First-principles data

| Formula | Space group | System | Functional | Remark | Result | measured |
|---|---|---|---|---|---|---|
| AgCu2Sn | F-43m | - | PBE | - | heat of formation 0.12 eV atom⁻¹ | - |
| t-ZrO₂ | - | - | PBE | - | volume per atom 11.5 Å^3/atom | volume 11.13 Å³/atom (diffraction) |
| Ag₂S | Cmcm | -1.5% biaxial strain in the (001) plane | LDA | without LO-TO splitting | highest optical phonon frequency at Γ 298 cm-1 | - |
| La₂Se₃ | R3̄m | - | LDA | - | bulk modulus K 29 GPa | - |
| ordered GeSe₀.₅Te₀.₅ | P4/mmm | - | PBEsol | - | heat of formation -0.14 eV atom⁻¹ | - |
| Ta₃Ge₅ | Pmmm | - | PET-OMat-S (machine-learned potential) | - | volume per atom 17.1 Å^3/atom | - |
| Ti₂ZrHfSe₈ | P2/m | - | LDA | - | density of electronic states g(E) within roughly 0.4 eV on either side of the Fermi level 0.262 states/eV per atom | - |
| ZnMg₅O₆ | P2/m | -3.6% uniaxial strain along [001], other dimensions held | PBE | - | total energy per atom referenced to zero strain 13.71 meV atom⁻¹; uniaxial stress (tension positive) -12.41 GPa | - |
| FeMn₃As₄ | Pm | - | PBE | - | net magnetization 0.69 μB/atom | - |
| CoIrSi₂ | P2₁ | +2.4% biaxial strain in the (001) plane | MACE-MPA-0+D3(BJ) (machine-learned potential) | - | total energy per atom referenced to zero strain 15.58 meV atom⁻¹; mean in-plane stress σ∥ (positive = tensile) 8.473 GPa | - |
| 1T-PtSe₂ | P3̄m1 | -2% biaxial strain in the (0001) plane | rev-vdW-DF2 | - | density of electronic states g(E) within roughly 0.2 eV on either side of the Fermi level 0.189 states/eV per atom; average band velocity magnitude at EF 3.698 10⁵ m/s; total energy per atom referenced to zero strain 9.004 meV atom⁻¹; mean in-plane stress σ∥ (positive = tensile) -3.328 GPa | - |
| 1T-IrTe₂ | - | +0.75% uniaxial strain along [11-20] | PBE+D3(BJ) | - | density of electronic states g(E) within roughly 0.2 eV on either side of the Fermi level 0.570 states/eV per atom; average band velocity magnitude at EF 6.019 10⁵ m/s; total energy per atom referenced to zero strain 0.354 meV atom⁻¹; uniaxial stress (tension positive) 0.626 GPa | - |